First-principles data

PBEsol predicts that rhombohedral RuAgF₆ [R-3] (uniaxial strain ∥ [0001]: +1.2%) (remark: doubtful) has an average electron effective mass of 1.45 m_0.
PBEsol gives rhombohedral CoPd₂PtTe₆ [R-3] (under 1 GPa) a V/N of 22.1 Å³ per atom.
r2SCAN+D3(BJ)-ATM gives tetragonal MgZrZn [P4/nmm] (strained +4.5% in shear between [100] and [001]) a density of states within about 0.2 eV of the Fermi energy of 0.510 states/eV per atom, a strain energy of 7.931 meV per atom and a shear stress of 2.942 GPa.
SevenNet-0 (machine-learned potential) gives tetragonal PrSCl [P4/nmm] a V/N of 23.2 Å³ per atom.
PBEsol gives Sr3HfSnO7 [I4mm] a direction-averaged hole mass mh (harmonic mean) of 1.328 m_0.
AM05 predicts that trigonal Mn₂Rh₃Sb [P-3m1] ((0001)-plane biaxial strain: -1.5%) has a density of states within about 0.2 eV of the Fermi energy of 0.594 states/eV per atom, a spin polarisation in the vicinity of the Fermi level of -6.08 % and a largest local spin magnetic moment μ_spin of 3.666 μ_B.
PBEsol predicts that orthorhombic Cu₄ZnCdAl₂Te₈ [Amm2] ((001)-plane biaxial strain: +0.5%) has a V/N of 27.2 Å³ per atom.
HSE06+D3(BJ) gives orthorhombic VSe₅ [Cmcm] (in the ferromagnetic phase) a net magnetization of 0.16 Bohr magnetons per atom.
PET-MAD-S 1.6 (machine-learned potential) gives orthorhombic NaAgIn₂Se₄ [Aem2] a shear sound speed (polycrystalline) of 1.320 km s⁻¹ and a Debye temperature ΘD from the average sound velocity of 144.1 K.
PET-OMat-S (machine-learned potential) gives orthorhombic InGa₃As₂Bi₂ [Pmm2] an incompressibility of 41 GPa.
r2SCAN gives MgVN2 [R-3m] (spins ferromagnetic) (remark: doubtful) a Hill shear modulus of 166.3 GPa, an E_VRH of 398.9 GPa, an elastic stiffness constant C11 of 459.8 GPa, an elastic stiffness constant C12 of 88.41 GPa, an elastic stiffness constant C13 of 104.9 GPa and an elastic stiffness constant C33 of 472.8 GPa.
PBEsol predicts that hexagonal MgCdZnSe₃ [P6₃mc] (under 6 GPa) has a direction-averaged hole mass mh (harmonic mean) of 0.348 m_0 and a median photon energy of the optical transitions of 5.548 eV.
r2SCAN predicts that rhombohedral RuPt₂AgCu₄ [R-3m] ((11-20) in-plane biaxial strain of +1.5%, no out-of-plane cell relaxation) has a density of states within about 0.2 eV of the Fermi energy of 0.505 states/eV per atom, a spin polarisation in the vicinity of the Fermi level of -58.20 % and a largest local spin magnetic moment μ_spin of 1.783 μ_B.
Stillinger-Weber (force field) gives Cd5ZnS2Te4 [Cm] (+3% biaxial strain in the (001) plane, other dimensions held) a strain energy of 19.31 meV per atom and a mean biaxial stress (tension positive) of 3.304 GPa.
r2SCAN+D3(BJ) gives trigonal NbPt₃S₈ [P-3m1] ((0001)-plane biaxial strain: +2.4%) an a-axis length of 3.591 angstrom, a c of 20.66 angstrom, a density ρ of 6.727 g/cm^3, an average nearest-neighbor distance of 2.426 angstrom, a shortest Pt–X distance (X in the first shell) of 2.393 angstrom and a longest Pt–X distance (X = first-shell neighbor) of 2.398 angstrom.
SCAN gives GaAl3BN5 [Cm] (remark: doubtful: it includes the strain energy of another functional's geometry) a formation energy per atom of -1.25 eV/atom.
v2-sregTM predicts that CrFe5Pd2 [I4/mmm] (remark: doubtful) has a net magnetization of 1.02 Bohr magnetons per atom.
BEEF-vdW predicts that orthorhombic Li₂HgGeS₂Se₂ [Fmm2] has a formation energy per atom of -0.72 eV/atom.
MVS predicts that monoclinic Sn₃Si₂GeN₈ [Cm] (under 2.5 GPa) has a calculated bandgap of 2.07 eV.
PBEsol gives rhombohedral TiRhCoGe [R3m] ((0001)-plane biaxial strain: -0.8%) a largest local spin magnetic moment μ_spin of 1.144 μ_B, a strain energy of 1.949 meV per atom and a mean biaxial stress (tension positive) of -2.900 GPa.
PBEsol gives Mn2N [Pbcn] (spins ferromagnetic) a formation energy per atom of -0.44 eV/atom.
SevenNet-0 (machine-learned potential) gives trigonal Hg₂Cd₆S₇Se [P3m1] an incompressibility of 48 GPa.
r2SCAN+D3(BJ) predicts that trigonal NbPt₄Se₈Te₂ [P3m1] has an a-axis length of 3.732 angstrom, a c of 27.89 angstrom, a density ρ of 8.687 g/cm^3, an average nearest-neighbor distance of 2.559 angstrom, a shortest Pt–X distance (X in the first shell) of 2.510 angstrom and a longest Pt–X distance (X = first-shell neighbor) of 2.619 angstrom.
PET-OMat-S (machine-learned potential) predicts that hexagonal cesium manganese bromide [P6₃/mmc] ((0001)-plane biaxial strain: -2%) (remark: not the ground state) has a V/N of 33.8 Å³ per atom. Experimentally, unstrained CsMnBr3 (P63/mmc) has a volume of 32.76 Å³/atom (diffraction).
GAM predicts that hexagonal Zr₄C₂AsSe [P-6m2] (in the Ti₄C₂AsSe lattice) has a calculated bandgap of 0.00 eV.
PBEsol gives orthorhombic zinc metasilicate [Ibam] (uniaxial strain ∥ [001]: +2%) a mean clamped-ion dielectric constant of 2.750, a long-wavelength refractive index n∞ averaged over polarisation directions of 1.658 and a wavenumber of the lowest-lying optical phonon at the Brillouin zone centre (negative if imaginary) of 11.44 cm-1. As measured, unstrained ZnSiO3 (amorphous) has a refractive index of 1.65 (at 589 nm).
BEEF-vdW predicts that CaBiSeS [R3m] has a density of states within about 0.2 eV of the Fermi energy of 0.624 states/eV per atom and an average vF of 3.744 10⁵ m/s.
HSE12s gives In2AgSb [Amm2] (remark: doubtful) a density of states within about 0.2 eV of the Fermi energy of 0.216 states/eV per atom.
MACE-MPA-0 (machine-learned potential) predicts that monoclinic Li₂MgSnS₄ [Pc] has a V/N of 22.8 Å³ per atom.
PBEsol gives tetragonal K₂MgCl₂I₂ [I4/mmm] a calculated bandgap of 3.64 eV.
HSE06 predicts that tetragonal KAlSe₂ [I-42d] (under 8 GPa) has an a-axis length of 7.044 angstrom, a c of 7.529 angstrom, a density ρ of 3.983 g/cm^3, an average nearest-neighbor distance of 2.514 angstrom, a shortest K–X distance (X in the first shell) of 3.057 angstrom and a longest K–X distance (X = first-shell neighbor) of 3.057 angstrom.
mBJ gives monoclinic ScInO₃ [P2/m] (remark: doubtful) a direction-averaged hole mass mh (harmonic mean) of 3.863 m_0.